DFT results

SevenNet-0 (machine-learned potential) run on Mg3Sc4Ru (space group P4/mmm) (remark: doubtful: it relaxed to a cell whose proportions differ from the given one's by over 8%) finished: volume = 22 Å³ per atom
DFT (PBEsol) run on orthorhombic GeSi7 (space group Pmm2), +3% [001] uniaxial strain finished: volume = 21 Å³ per atom
r2SCAN meta-GGA run on tetragonal HfZrAg2Cu2Al2 (space group P-4m2) finished: volume = 16 Å³ per atom
AM05 run on orthorhombic K2PtSb2 (space group Cmcm) finished: volume = 32 Å³ per atom
BEEF-vdW run on VCrRu2 (space group P4/mmm) finished: volume = 14 Å³ per atom
AM05 run on orthorhombic Sr2CuPdAl6 (space group Amm2) finished: volume = 20 Å³ per atom
HSE06 hybrid DFT run on hexagonal LaNiSn (space group P63/mmc) finished: volume = 24 Å³ per atom
DFT-LDA run on orthorhombic Ba2MgO3 (space group Immm) finished: volume = 16 Å³ per atom
PET-MAD-S 1.6 (machine-learned potential) run on InGa3As3N (space group Pm), +3.6% uniaxial strain along [001] finished: volume = 21 Å³ per atom
DFT-LDA run on MgS (space group P42/mnm) finished: volume = 23 Å³ per atom [lab value: MgS (Fm-3m): volume 17.61 Å³/atom (diffraction)]
r2SCAN meta-GGA run on Ba3Zr2PbO9 (space group P-3m1) finished: volume = 15 Å³ per atom
PET-OMat-S (machine-learned potential) run on monoclinic Ag10InSn (space group C2/m), +3% (001) biaxial strain finished: volume = 19 Å³ per atom
N12 run on cubic MgTi3N (space group Pm-3m) finished: volume = 14 Å³ per atom
DFT (PBEsol) run on rhombohedral Au2CuSb2Sn (space group R3m) finished: volume = 23 Å³ per atom
DFT (PBEsol) run on rhombohedral Al7P2As2Sb3 (space group R3m) finished: volume = 25 Å³ per atom
r2SCAN meta-GGA run on W2IrCo (space group I4/mmm) finished: volume = 14 Å³ per atom
DFT (PBEsol) run on monoclinic BaAg2TiF8 (space group P2/m), -0.75% (100) biaxial strain finished: volume = 16 Å³ per atom
MACE-MPA-0 (machine-learned potential) run on trigonal Cu2HfAs2 (space group P-3m1) finished: volume = 17 Å³ per atom
r2SCAN meta-GGA run on rhombohedral ZnCN2 (space group R-3m) finished: volume = 11 Å³ per atom [lab value: ZnCN2 (I-42d): volume 13.16 Å³/atom (293 K, diffraction)]
DFT-LDA run on Au2Cu3 (space group R-3m) finished: volume = 14 Å³ per atom
MACE-MPA-0 (machine-learned potential) run on tetragonal Ca4Pt2FeNiN2 (space group I4/mmm), -1.6% (001) biaxial strain finished: volume = 17 Å³ per atom
r²SCAN+D3(BJ)-ATM run on rhombohedral TaWMoN3 (space group R3) finished: volume = 10 Å³ per atom
DFT (PBEsol) run on rhombohedral InBAl3N5 (space group R3m) finished: volume = 10 Å³ per atom
r²SCAN+D3(BJ) run on ringwoodite (Mg2SiO4), -3.6% (001) biaxial strain finished: volume = 9 Å³ per atom [lab value: unstrained Mg2SiO4 (Fd-3m): volume 9.36 Å³/atom (diffraction)]
r2SCAN meta-GGA run on CrB-type ScSi (space group Cmcm) finished: volume = 18 Å³ per atom
DFT (PBEsol) run on monoclinic Pb2Cd2S3Te (space group Pm) finished: volume = 29 Å³ per atom
PET-OMAD-S (machine-learned potential) run on trigonal Ag2SnSTe2 (space group P3m1) finished: volume = 23 Å³ per atom
PET-OMAD-S (machine-learned potential) run on tetragonal Tl2SeI4 (space group I4/mmm) finished: volume = 39 Å³ per atom
PET-OMAD-S (machine-learned potential) run on trigonal InAuSb2 (space group P3m1) finished: volume = 31 Å³ per atom
rev-vdW-DF2 run on trigonal NaSi (space group P3m1) finished: volume = 26 Å³ per atom [lab value: NaSi (C2/c): volume 24.23 Å³/atom (293 K, diffraction)]
DFT (PBEsol) run on tetragonal Fe3N2 (space group I4/mmm), +0.75% [100] uniaxial strain (remark: not the ground state) finished: volume = 9 Å³ per atom
DFT (PBEsol) run on HfPdCuGa2 (space group I-4m2) finished: volume = 16 Å³ per atom